DFT results

KWCl6 in C2/c | HSE06 | theoretical E_g^dir 1.39 eV
C₁₈H₂₀N₄NiO₆ in P1̄, no. 2 | HSE06 | theoretical E_g^dir 4.51 eV
AgCrZrS₄ in P2/m, no. 10 | HSE06 | theoretical E_g^dir 1.48 eV
langbeinite-type K₂Be₃Mn₂F₁₂ | r2SCAN+U | theoretical E_g^dir 4.73 eV
Ta₃SBr₇ in Cm, no. 8 | HSE06 | theoretical E_g^dir 1.60 eV | theoretical band gap in the presence of spin-orbit coupling 1.58 eV | theoretical minimum vertical band gap in the presence of SOC 1.60 eV
K₃LiZn₂H₈ in P3̄m1, no. 164 | r²SCAN | theoretical E_g^dir 4.81 eV
Cu₂SiS₃ in Imm2, no. 44 | r²SCAN | theoretical E_g^dir 0.45 eV; vs measured: Cu2SiS3 (Cc): band gap = 2.56 eV (powder)
Na₃Bi₂NpTe₆ in C2/m, no. 12 | r2SCAN+rVV10 | theoretical E_g^dir 1.55 eV | theoretical band gap in the presence of spin-orbit coupling 0.70 eV
BaZnF₆ in R3̄m, no. 166 | HSE06 | theoretical E_g^dir 1.93 eV
BaSrZrO4 in I4mm | HSE06 | theoretical E_g^dir 4.85 eV | theoretical band gap in the presence of spin-orbit coupling 4.69 eV
K₃DyY₂Se₆ in C2/m, no. 12 | HSE06 (remark: 4f levels left out) | theoretical E_g^dir 3.28 eV
Rb₄SnS₄ in P4̄3n, no. 218 | HSE06 | theoretical E_g^dir 3.67 eV | theoretical band gap in the presence of spin-orbit coupling 3.66 eV | theoretical minimum vertical band gap in the presence of SOC 3.66 eV